Computed values

monoclinic NbWTe4 in Cm, no. 8
functional: rev-vdW-DF2
lattice parameter a: 13.86 Å
cell length b: 3.621 Å
c: 6.251 Å
volumetric mass density: 8.436 g/cm³
mean nearest-neighbor separation: 2.747 Å
β angle of the conventional unit cell: 98.81 deg

hexagonal Y3Au5 in P-62m, no. 189
functional: r2SCAN
lattice parameter a: 7.371 Å
c: 3.758 Å
volumetric mass density: 11.75 g/cm³
mean nearest-neighbor separation: 2.933 Å
minimum nearest-neighbour distance: 2.910 Å

orthorhombic Ca2Bi2O7 in Imma, no. 74
functional: r2SCAN
lattice parameter a: 7.655 Å
cell length b: 10.63 Å
c: 7.643 Å

cubic Eu2Hf2O7 in Fd-3m, no. 227, S_O defect (next to 4 Eu), substitution level 1/28
functional: PBEsol
lattice parameter a: 10.61 Å
average distance from the dopant site to its 4 nearest neighbors: 2.497 Å
atomic volume change ΔΩ/Ω_0: 2.646 %

trigonal Pb2Sn4Se5Te in P3m1, no. 156
functional: r2SCAN
lattice parameter a: 4.321 Å
c: 21.66 Å

cubic Fe11Si5 in Pm-3m, no. 221, Ag_Si defect (site 1 of 3), substitution level 1/10
functional: PBEsol
lattice parameter a: 5.547 Å
average distance from the dopant site to its 8 nearest neighbors: 2.467 Å
atomic volume change ΔΩ/Ω_0: 2.492 %

tetragonal Co3Pt4Ni in I4/mmm, no. 139
functional: r2SCAN
lattice parameter a: 3.807 Å
c: 14.69 Å
volumetric mass density: 15.85 g/cm³
mean nearest-neighbor separation: 2.636 Å
minimum nearest-neighbour distance: 2.634 Å

chalcopyrite CuGaTe2
functional: r2SCAN
lattice parameter a: 6.031 Å
c: 12.02 Å
expt.: a = 5.994, c = 11.91 Å

rhombohedral beta-CuCNS, W_Cu defect, substitution level 1/8
functional: r2SCAN
lattice parameter a: 3.772 Å
c: 16.52 Å
average distance from the dopant site to its nearest neighbor: 1.978 Å
atomic volume change ΔΩ/Ω_0: 0.035 %

TaPd12Sn3 in P4/mmm, Al substituting for Sn (site 2 of 2), 1 in 6
functional: r2SCAN
lattice parameter a: 3.966 Å
c: 15.90 Å
average distance from the dopant site to its 12 nearest neighbors: 2.792 Å
atomic volume change ΔΩ/Ω_0: -1.185 %

fluorite-type AuIn2, Ag_In defect, 3.12% Ag-doped
functional: r2SCAN
lattice parameter a: 6.562 Å
average distance from the dopant site to its 4 nearest neighbors: 2.915 Å
atomic volume change ΔΩ/Ω_0: -0.137 %

ZrSSe in P3m1, N substituting for Se (site 5 of 5), 1 in 15
functional: r²SCAN+D3(BJ)
lattice parameter a: 3.705 Å
c: 30.11 Å
average distance from the dopant site to its 3 nearest neighbors: 2.047 Å
atomic volume change ΔΩ/Ω_0: -1.036 %

orthorhombic InAlPAs in Pmn21, no. 31
functional: r2SCAN
lattice parameter a: 4.094 Å
cell length b: 8.168 Å
c: 5.787 Å

monoclinic Ba8BO15 in Cm, no. 8
functional: r2SCAN
lattice parameter a: 10.98 Å
cell length b: 10.97 Å
c: 8.730 Å

LaPtIn3 in I4mm, Sn substituting for In (9-fold site), 1 in 15
functional: r2SCAN
remark: doubtful: the k-mesh, or the interpolation on it, may be too coarse
lattice parameter a: 4.579 Å
c: 11.89 Å

cubic Sr2FeTaO6 in Fm-3m, no. 225
functional: r2SCAN
remark: not the ground state
lattice parameter a: 7.954 Å

Na2AcSbTe4 in P2/m
functional: r2SCAN
lattice parameter a: 7.978 Å
cell length b: 4.605 Å
c: 7.995 Å

tetragonal Hf3Si in I4/mmm, no. 139
functional: r2SCAN
lattice parameter a: 4.130 Å
c: 9.140 Å
volumetric mass density: 12.01 g/cm³
mean nearest-neighbor separation: 2.920 Å
minimum nearest-neighbour distance: 2.920 Å

hexagonal ZrTa2 in P63/mmc, no. 194, W_Ta defect (6-fold site), substitution level 1/24
functional: r2SCAN
lattice parameter a: 5.582 Å
c: 8.893 Å
average distance from the dopant site to its 6 nearest neighbors: 2.731 Å
atomic volume change ΔΩ/Ω_0: -0.276 %

orthorhombic GeS, Ru_Ge defect, substitution level 1/16
functional: r²SCAN+rVV10
lattice parameter a: 10.17 Å
cell length b: 3.564 Å
c: 4.516 Å
average distance from the dopant site to its 3 nearest neighbors: 2.368 Å
atomic volume change ΔΩ/Ω_0: -3.446 %

rhombohedral Sr3CoRuO6 in R-3c, no. 167, Nb_Ru defect, substitution level 1/4
functional: r2SCAN
lattice parameter a: 9.676 Å
c: 11.03 Å
average distance from the dopant site to its 6 nearest neighbors: 1.993 Å
atomic volume change ΔΩ/Ω_0: 1.345 %

K2PdO2 in Cmc21, Ba substituting for K (18-fold site), 1 in 12
functional: r2SCAN
lattice parameter a: 3.205 Å
cell length b: 10.70 Å
c: 9.738 Å
average distance from the dopant site to its 2 nearest neighbors: 2.581 Å
atomic volume change ΔΩ/Ω_0: 1.140 %

orthorhombic Y3GaO in Cmcm, no. 63
functional: r2SCAN
lattice parameter a: 3.673 Å
cell length b: 12.28 Å
c: 9.379 Å
volumetric mass density: 5.534 g/cm³
mean nearest-neighbor separation: 2.554 Å
average bond length from Y to its 2 closest atoms: 2.452 Å

CaCuO2 in P4/mmm, Sn substituting for Cu, 8.33% Sn
functional: r2SCAN
lattice parameter a: 3.875 Å
c: 3.159 Å
average distance from the dopant site to its 4 nearest neighbors: 2.017 Å
atomic volume change ΔΩ/Ω_0: 2.046 %

tetragonal ordered PdIn0.75Al0.25 in P4/mmm, no. 123, Cd_In defect (next to 1 Al, 5 In and 8 Pd), substitution level 1/12
functional: r2SCAN
lattice parameter a: 3.139 Å
c: 13.48 Å
average distance from the dopant site to its 14 nearest neighbors: 3.013 Å
atomic volume change ΔΩ/Ω_0: -0.225 %

orthorhombic HfSn3O8 in Immm, no. 71
functional: PBEsol
lattice parameter a: 6.430 Å
cell length b: 6.759 Å
c: 6.785 Å

tetragonal CrAl3 in I4/mmm, no. 139, Fe_Cr defect, substitution level 1/8
functional: r2SCAN
lattice parameter a: 3.816 Å
c: 7.997 Å
average distance from the dopant site to its 12 nearest neighbors: 2.739 Å
atomic volume change ΔΩ/Ω_0: -0.895 %

cubic AlVO4 in F-43m, no. 216, Ge_V defect, substitution level 1/4
functional: r2SCAN
lattice parameter a: 7.954 Å
average distance from the dopant site to its 4 nearest neighbors: 1.719 Å
atomic volume change ΔΩ/Ω_0: 0.133 %

Ba2ScAgO4 in P4/mmm, Ca substituting for Sc, 1 in 4
functional: r2SCAN
lattice parameter a: 4.173 Å
c: 8.487 Å
average distance from the dopant site to its 6 nearest neighbors: 2.236 Å
atomic volume change ΔΩ/Ω_0: 3.081 %

ε-In2S3, Ni_In defect, substitution level 1/12
functional: r2SCAN
lattice parameter a: 6.540 Å
c: 17.59 Å
average distance from the dopant site to its 6 nearest neighbors: 2.419 Å
atomic volume change ΔΩ/Ω_0: -2.622 %

As2SSe2 in P-1
functional: rVV10
lattice parameter a: 3.526 Å
cell length b: 8.774 Å
c: 9.429 Å

rhombohedral BaCaPtAl in R3m, no. 160
functional: r2SCAN
lattice parameter a: 4.366 Å
c: 24.54 Å